First-principles data

* InAl$_{5}$Ag$_{12}$ [P$\bar{6}$2m]: r²SCAN mean atomic volume 17 Å3/atom
* C$_{6}$H$_{2}$Br$_{2}$N$_{2}$O [P2$_{1}$2$_{1}$2$_{1}$], under 2 GPa pressure: r²SCAN+D3(BJ) mean atomic volume 12 Å3/atom; vs measured: C6H2Br2N2O (P212121) at ambient pressure: volume 13.87 Å³/atom (200 K, diffraction)
* CdNi$_{3}$ [I4/mmm], magnetic ordering: ferromagnetic: AM05 magnetic moment 0.2 μB/atom
* ZnAg$_{2}$SiSTe$_{3}$ [Cm]: revPBE0 mean atomic volume 28 Å3/atom
* MoMg$_{3}$N$_{4}$ [Pmn2$_{1}$], +1.5% (010) biaxial strain, out-of-plane dimension fixed: HSE06 computed band gap 4.3 eV
* CoLaGe [P4/nmm], under biaxial strain of -2.25% in the (001) plane: GGA-PBEsol unit-cell edge length a 4.037 Å, lattice constant c 7.169 Å, crystal density 7.688 g/cc, average nearest-neighbor distance ⟨d$_{NN}$⟩ 2.586 Å, distance from cobalt to the closest atom in its first coordination shell 2.372 Å, largest Co–ligand distance in the first coordination shell 2.372 Å; vs measured: unstrained CoLaGe (P4/nmm): a = 4.194, c = 7.028 Å (diffraction)
* CdLiI$_{3}$ [C2/m]: PBEsol+D3 m$_{e}$* 0.35 m₀
* GaSc$_{5}$N$_{6}$ [P4/mmm]: GGA-PBEsol formation enthalpy -1.7 eV atom⁻¹
* BiAlO3 [P21/m]: r²SCAN+D3(BJ) computed band gap 3.2 eV
* C$_{6}$H$_{6}$INO [P2$_{1}$]: r²SCAN+D3(BJ) mean atomic volume 11 Å3/atom
* Ir$_{7}$Cr [Fm$\bar{3}$m], under biaxial strain of +1.5% in the (111) plane: PET-OMat-S (machine-learned potential) strain energy 13.43 meV per atom, mean biaxial stress (tension positive) 9.732 GPa
* C$_{10}$H$_{4}$Br$_{2}$N$_{4}$S$_{4}$ [P2$_{1}$/c]: LDA m$_{e}$* 1.73 m₀
* AlMo$_{4}$GeC$_{2}$ [P$\bar{6}$m2]: GGA-PBEsol formation enthalpy -0.2 eV atom⁻¹
* InAg$_{2}$LaO$_{2}$Se$_{2}$ [P4mm]: r²SCAN formation enthalpy -1.4 eV atom⁻¹
* SnHf$_{4}$S$_{9}$Se [P3m1]: SevenNet-l3i5+D3(BJ) (machine-learned potential) B$_{0}$ 44 GPa
* Sn$_{3}$InNb$_{2}$ [Fdd2]: GGA-PBEsol formation enthalpy -0.1 eV atom⁻¹